Simulation summary

| crystal | space group | functional | remark | result | measured |
|---|---|---|---|---|---|
| AgPO3 | P21/c | DFT-r2SCAN | - | ΔE(VB1–VB2) 0.00 eV | - |
| Br2Cu3F6Sn | C2/m, no. 12 | DFT-r2SCAN | - | DOS at EF with SOC 0.34 per eV per atom | - |
| Cu2Ge4La3 | C2/m, no. 12 | DFT-r2SCAN | metallic, and in good metals electrons carry most of the heat | electronic heat conductivity λe at room temperature by the Wiedemann–Franz–Lorenz law 11 W/(m K); bulk/shear modulus ratio 1.52; speed of sound (longitudinal) 4.78 km/s; sound velocity vT (shear mode) 2.83 km/s; Debye velocity 3.14 km/s; characteristic Debye temperature Θ 331 K; minimum lattice thermal conductivity 0.73 W/(m K) | - |
| ilmenite-type LiO3Ta | - | DFT-r2SCAN | - | V/N 11.2 Å³ per atom | LiO3Ta (R3c): volume = 10.57 Å³/atom (293 K, diffraction) |